DFT-PBEsol gives Rh₂CrCa [P4/mmm] a lowest optical phonon at the zone centre (negative if imaginary) of 123.3 cm⁻¹. DFT-PBEsol predicts that Ni7Pt2 [P-62m] has a bulk modulus of 230 GPa. DFT (LDA) predicts that WVS₃Se [P3m1] (under an applied pressure of 4 GPa) has a density of states within about 0.4 eV of the Fermi level of 0.428 states/eV per atom, a spin polarisation near the Fermi level of -2.27 % and a largest spin moment on one atom of 0.273 μB. r2SCAN+D3(BJ) predicts that ReF₆ [R3̄] (under an applied pressure of 1 GPa) has a largest spin moment on one atom of 0.530 μB. DFT-HSE06 predicts that InY₃S₆ [Cmc2₁] has a theoretical band gap of 3.08 eV. DFT-HSE06 gives B₅P₂Bi₂Sb [R3m] (under biaxial strain of -3.6% in the (112̄0) plane) (remark: doubtful: the gap is so narrow that the bands may be crossed or inverted) a theoretical band gap of 0.13 eV. DFT-PBEsol predicts that Mo₁₃Ti₂Ta [P4/mmm] has a volume of 15.4 Å³/atom. DFT-PBEsol predicts that Zr3Co4Si4 [Immm] (-1.6% biaxial strain in the (001) plane) has a density of states within about 0.4 eV of the Fermi level of 0.673 states/eV per atom, an energy relative to the unstrained cell of 8.843 meV/atom and a mean in-plane stress, positive in tension of -6.620 GPa. sX-LDA predicts that Al₂SrBa₂As₄ [C2/m] has a theoretical smallest direct gap of 0.420 eV. r2SCAN+D3(BJ) predicts that CBrN [I4mm] (under an applied pressure of 2 GPa) has an onset of strong absorption (10 per μm) of 6.097 eV, a reflectance at 589 nm of 8.312 %, a refractive index at 589 nm of 1.810, an extinction coefficient at 589 nm of 0.000, a refractive index at 193 nm of 3.383 and an extinction coefficient at 193 nm of 1.132. rSCAN predicts that NbW₆Ta [P4/mmm] has a density of states within about 0.2 eV of the Fermi level of 0.366 states/eV per atom. DFT-HSE06 gives LiAgAlInS4 [I-4] a lattice constant a of 5.731 Å, a lattice constant c of 10.77 Å, a density of 3.614 g/cm³, a mean distance to the nearest neighbour of 2.349 Å, a shortest distance from Li to its first shell of neighbours of 2.440 Å and a longest distance from Li to its first shell of neighbours of 2.440 Å. DFT-r2SCAN predicts that CoPO [P2₁3] has a formation energy of -1.09 eV/atom. SevenNet-l3i5 (machine-learned potential) predicts that Pt₂Co₃Fe₃ [Fmmm] has a volume of 12.4 Å³/atom. DFT-PBEsol predicts that Al₈Rh₅Ir [P2/m] (under biaxial strain of -0.75% in the (001) plane) has a volume of 14.5 Å³/atom. rMS-RPBEl predicts that AcAgSO6 [P312] has a reflectance at 589 nm of 35.23 %, a refractive index at 589 nm of 0.894, an extinction coefficient at 589 nm of 1.391, a refractive index at 193 nm of 1.981 and an extinction coefficient at 193 nm of 0.269. DFT-PBEsol predicts that LiCoC2O6 [R-3] has a volume of 8.5 Å³/atom. optPBE-vdW gives La₃O [P6₃22] (at the lattice parameters of Y₃O) a density of states within about 0.2 eV of the Fermi level of 1.178 states/eV per atom. PBEsol+SOC predicts that SnCuNa₂Cl₆ [R3] has a theoretical band gap of 0.00 eV. DFT-r2SCAN predicts that IrCuLa₂As₂O₂ [P4̄m2] (-4.5% (001) biaxial strain, out-of-plane dimension fixed) has a mean distance to the nearest neighbour of 2.372 Å, a shortest distance from Ir to its first shell of neighbours of 2.411 Å and a longest distance from Ir to its first shell of neighbours of 2.411 Å. vdW-DF2 gives MnCuO₂ [P1̄] (uniaxially strained by -1% along [100]) an electron effective mass of 1.17 m_e. HISS predicts that ZnAg₂BaSb [Imm2] has a volume of 25.4 Å³/atom. DFT-PBEsol gives Al₄Mn₃ [Immm] a volume of 13.5 Å³/atom. DFT-r2SCAN predicts that SnNa₂MgS₄ [I4̄] has a hole mass (harmonic mean over directions) of 0.816 m_e, a shear modulus (Hill average) of 9.21 GPa, a Young's modulus (Hill average) of 24.90 GPa, an elastic constant C11 of 61.62 GPa and an elastic constant C12 of 25.69 GPa. SevenNet-0 (machine-learned potential) predicts that GaYF₆ [Fm3̄m] has a lowest optical phonon at the zone centre (negative if imaginary) of -31.08 cm⁻¹. rVV10 predicts that C₁₂H₂₀CoN₂O₁₂ [C2/m] (under an applied pressure of 1 GPa) has a volume of 8.8 Å³/atom. Measurements on C12H20CoN2O12 (C2/m) at ambient pressure find a volume of 9.18 Å³/atom (293 K, diffraction). DFT-r2SCAN gives ZnCs₂ClI₃ [Immm] a volume of 41.1 Å³/atom. DFT-PBEsol predicts that Co₃NbSi₂ [P4/mmm] has a density of 7.936 g/cm³, a mean distance to the nearest neighbour of 2.384 Å, a lattice constant a of 2.732 Å, a lattice constant c of 9.133 Å and a mean distance from the Si site to its 8 nearest neighbours of 2.344 Å. HISS predicts that CoFeSi [Pnma] (under biaxial strain of +1.2% in the (010) plane) has a theoretical band gap of 0.00 eV. MVS predicts that AgCoLa₂ [P4/mmm] has a density of states within about 0.2 eV of the Fermi level of 1.019 states/eV per atom. N12 gives InZnPTe [R3m] (at the lattice parameters of ZnInPSe) a shear modulus (Hill average) of 28.11 GPa, a Young's modulus (Hill average) of 76.49 GPa, an elastic constant C11 of 139.6 GPa, an elastic constant C12 of 73.68 GPa and an elastic constant C13 of 64.14 GPa. DFT (LDA) predicts that fcc Ar [Fm-3m] has an elastic constant C44 of 4.67 GPa and a Poisson's ratio (Hill average) of 0.302. Measurements on Ar (Fm-3m) find a C44 of 2 GPa (fcc, adiabatic, low temperature) and a Poisson's ratio of 0.25 (solid, 0 K, sonic).